At the hybrid DFT (HSE06) level, CdCo2O4 (space group Fd-3m) shows a theoretical E_g^dir of 3.87 eV. According to r2SCAN, with independent particles, Hf₄CN₃ (space group R3̄m) has an imaginary part of the film's refractive index at 365 nm of 0.78 and a n (film, λ = 365 nm) of 1.62. At the linear response in r2SCAN level, Hf₄Sc₃N₈ (space group C2/m) shows an electron-phonon coupling constant of 0.29. According to hybrid DFT (HSE06), K14In4O13 (space group P21/c) has a theoretical VBM–CBM gap of 3.35 eV. At the DFT (r2SCAN) level, Ti₄ON (space group Fdd2) shows a magnetic moment of 0.00 μB per atom. At the HSE06+D3 level, Ga₂CuAsS₂ (space group I4̄m2) shows a volume per atom of 19.5 Å3/atom. When TiCdO3 (R-3) is measured, the volume is 11.85 Å³/atom (diffraction). At the HSE06+D3 level, ilmenite TiCdO₃ (space group R3̄) shows a volume per atom of 11.5 Å3/atom. At the DFT (r2SCAN) level, a (021)-oriented surface of Ni₆FeZr₂ (space group C2/m) shows an E_surf of 2.35 J m-2. According to hybrid DFT (HSE06), baddeleyite-type TaON has a lattice thermal conductivity along the most conductive direction at 300 K from the Boltzmann transport equation with HSE06 of 26.40 W m⁻¹ K⁻¹. At the r2SCAN+U level, β-CrPO₄ (remark: without scattering by spins) shows an a-axis lattice thermal conductivity κ_lat at 300 K (r2SCAN+U, phonon BTE) of 40.62 W m⁻¹ K⁻¹, a κ_lat,b (300 K, BTE, r²SCAN+U) of 29.49 W m⁻¹ K⁻¹, a κ_ph ∥ c (300 K, BTE, r2SCAN with Hubbard U) of 29.99 W m⁻¹ K⁻¹, a r2SCAN+U Boltzmann-transport lattice thermal conductivity κ_l along the highest-κ direction at 300 K of 40.62 W m⁻¹ K⁻¹ and a κ_l,avg (300 K, isotopically pure, BTE, r²SCAN+U) of 33.61 W m⁻¹ K⁻¹. At the r2SCAN+U level, V₂ScO₆ (space group P2₁/c) shows a rigidity modulus of 67 GPa and an elastic modulus of 176 GPa. According to DFT (r2SCAN), a (210)-oriented surface of o-Fe₃B has an E_vac − E_F of 3.74 eV.